Simulation summary

formula; space group; case; experiment; theory; cell volume per atom [Å³/atom]
barium; Im-3m; uniaxial [111] strain of -2.4%; unstrained Ba (Im-3m): volume = 63.44 Å³/atom (300 K, diffraction); PET-MAD-S 1.6 (machine-learned potential); 61.6
zinc-blende InP; F-43m; -1% biaxial strain in the (001) plane; unstrained InP (F-43m): volume = 25.27 Å³/atom (diffraction); GFN1-xTB (tight binding); 26.5